Calculated properties

With GGA-PBEsol, we obtain for Cd2Sn2SiO8 in C2/m (at 10 GPa) (remark: doubtful: the cells may differ in a second way, such as a distortion that only some of them made, so their differences needn't come from the stated change) a hole effective mass (harmonic mean over directions) of 1.726 m0. Calculations on InWN3 in Pmc21 with PET-MAD-S 1.6 (machine-learned potential) yield a V/N of 12.7 Å³/atom. With GGA-PBEsol, we obtain for WNbGe in P4/nmm a formation energy per atom of -0.18 eV/atom. Calculations on LaAg5Te4 in C2/m with GGA-PBEsol yield a V/N of 27.0 Å³/atom. With r²SCAN, we obtain for CdRhSr2N in P4/mmm a D(E) averaged from about 0.2 eV below to about 0.2 eV above EF of 0.370 states/eV per atom. Calculations on α-PbO2 in Pbcn (at 4 GPa) with PET-OMat-S (machine-learned potential) yield a V/N of 13.9 Å³/atom. Experimentally, PbO2 (Pbcn) at ambient pressure has a volume of 13.49 Å³/atom (diffraction). Calculations on AgCoW2Nb4 in R-3m with GGA-PBEsol yield a V/N of 16.1 Å³/atom. With GGA-PBEsol, we obtain for Mn2Ag5Sb in I4mm a D(E) averaged from about 0.2 eV below to about 0.2 eV above EF of 0.560 states/eV per atom and a maximum local spin moment of 3.921 μB. With HSE12, we obtain for K2S3 in Cmc21 a calculated minimum direct band gap of 2.851 eV. With GGA-PBEsol, we obtain for HfCrCN in Fdd2 (remark: doubtful: it relaxed to a cell whose proportions differ from the given one's by over 8%) a V/N of 10.4 Å³/atom. With HSE, we obtain for NdSCl in P4/nmm a maximum local spin moment of 2.849 μB. Calculations on M'-TaLuO4 in P2/c (+1.5% biaxial strain in the (010) plane, other dimensions held) with r²SCAN yield a me* of 2.13 m0.